DFT results

| Compound | Space group | System | Theory | Remark | Result | experimental value |
|---|---|---|---|---|---|---|
| fct FePt | - | - | optB88-vdW | without LO-TO splitting | highest phonon wavenumber at q = 0 (without LO–TO splitting) 225 cm-1 | - |
| Y2AuCu3 | P4mm, no. 99 | - | PET-OMat-S (machine-learned potential) | - | incompressibility 87 GPa | - |
| Hf2Ru6C | Fm-3m, no. 225 | - | MACE-MPA-0 (machine-learned potential) | - | lowest ω_opt(Γ) (< 0 if imaginary) 66.95 cm-1 | - |
| BeHgZnS3 | Imm2, no. 44 | - | DSH | - | calculated band-gap energy 2.84 eV | - |
| WAlO4 | Cmmm, no. 65 | - | mBEEF | - | cell volume per atom 9.9 Å3/atom | WAlO4 (C2/m): volume = 9.78 Å³/atom (diffraction) |
| B4 ZnO | - | -3% biaxial strain in the (10-10) plane, other dimensions held | DFT-LDA | - | elastic strain energy 23.61 meV/atom; average in-plane stress (σxx + σyy)/2 (tensile > 0) -11.56 GPa | - |
| WN | P-62m, no. 189 | - | HISS | - | density of electronic states g(E) within roughly 0.2 eV on either side of the Fermi level 0.600 states/eV per atom | - |
| Mg3Cd3SeTe5 | P3m1, no. 156 | - | r²SCAN | - | reciprocal of the direction-averaged inverse hole effective mass 0.365 m₀ | - |
| Y2C electride | R-3m | - | AM05 | - | cell volume per atom 22.3 Å3/atom | volume = 22.71 Å³/atom (diffraction) |
| Rb2HfCl2I4 | C2/m, no. 12 | +1% uniaxial strain along [100], other dimensions held | HSE | without LO-TO splitting | highest phonon wavenumber at q = 0 (without LO–TO splitting) 287 cm-1 | - |
| In3Ga2AsP4 | Imm2, no. 44 | - | HSEsol | - | calculated min. direct gap 1.305 eV | - |
| Cr2N | P6_3/mmc, no. 194 | - | PET-MAD-S 1.6 (machine-learned potential) | - | lowest ω_opt(Γ) (< 0 if imaginary) 134.0 cm-1 | - |